DFT results

Compound & Symmetry & Case & Method & Result & expt. \\
\hline
L12 Ni3Mn & Pm-3m, cubic & +2% axial strain in the [001] direction & r²SCAN & volume 11.2 Å³ per atom & unstrained Ni3Mn (Pm-3m): volume 11.60 Å³/atom (diffraction) \\
InGaAlN3 & Cm & - & SevenNet-0 (machine-learned potential) & shear modulus (Hill average) 81.56 GPa; Young's modulus (Hill average) 209.9 GPa; Poisson's ratio (Hill average) 0.287; Vickers hardness (empirical estimate) 12.31 GPa; longitudinal speed of sound in a polycrystal 7.002 km/s; transverse speed of sound in a polycrystal 3.830 km/s & - \\
ScNbO4 & I41/a & - & r2SCAN+D3(BJ)-ATM & calculated band gap 3.84 eV & ScNbO4 (P2/c): optical gap 4.8 eV (from a fit with excitons, not a Tauc plot, at room temperature, by diffuse reflectance, on a powder) \\
ThSi2-type YSi2 & - & - & optB88-vdW & density of states within about 0.2 eV of the Fermi level 0.368 states/eV per atom & - \\